compound; symmetry; system; theory; bulk modulus [GPa]; expt.
ordered Ga0.5Al0.5As; P3m1, #156; -; GFN1-xTB (tight binding); 61; -
intermetallic PdAl; R-3m, #166; same cell size and shape as AuAl; GGA-PBEsol; 76; -
fluorite-type platinum dialuminide; Fm-3m, #225; -; PET-OMAD-S (machine-learned potential); 133; -
AlB2-type TiB2; P6/mmm; -; PET-OMAD-S (machine-learned potential); 242; bulk modulus = 260 GPa (powder, high-pressure X-ray diffraction)
HfNbN2 (hafnium niobium nitride); P-6m2, #187; -; GGA-PBEsol; 306; -
KSbS2; R-3m, #166; -; PET-MAD-S 1.6+D3(BJ) (machine-learned potential); 42; -
Sc2GaAlO6; Cm; -; SevenNet-0 (machine-learned potential); 124; -
BiGa3N4 (bismuth gallium nitride); Pm, #6; -; PET-MAD-S 1.6 (machine-learned potential); 145; -
ordered AlSe0.875S0.125; Pm, #6; -; PET-OMAD-S+D3(BJ) (machine-learned potential); 37; -
Hf3Si3N8; Pm, #6; -; MACE-MPA-0+D3(BJ) (machine-learned potential); 145; -
SnSi5C6; P3m1, #156; -; PET-OMat-S (machine-learned potential); 183; -
CuAu-type BiNa; -; -; optB88-vdW; 29; -